compound & symmetry & system & method & remark & result & expt. \\
\hline
GaS (gallium monosulfide) & No. 166 & Be$_\text{S}$, site fraction 1/14 & DFT-LDA & - & calculated width of the largest electronic gap close to E$_F$ 0.965 eV; calculated electronic gap between occupied and empty levels 0.965 eV & GaS (3-layer polytype, R-3m): band gap = 2.55 eV (film, room-temperature photoluminescence) \\
ordered Hf$_{0.5}$Zr$_{0.25}$Ti$_{0.25}$PtS$_4$ & No. 12 & - & r²SCAN+D3(BJ) & - & ΔE$_f$ -1.1 eV atom⁻¹ & - \\
Cs$_2$AuBr$_7$ & No. 139 & Au$_\text{i}^{×}$, 30-atom supercell & r²SCAN & doubtful: the cell, or its vacuum, may be too small for this result & calculated width of the largest electronic gap close to E$_F$ 0.835 eV & - \\
CdIn$_4$Sb$_4$Se & No. 8 & Sb$_\text{In}^{×}$ (site 4 of 4), 30-atom supercell & r²SCAN & - & calculated electronic gap between occupied and empty levels 0.000 eV & - \\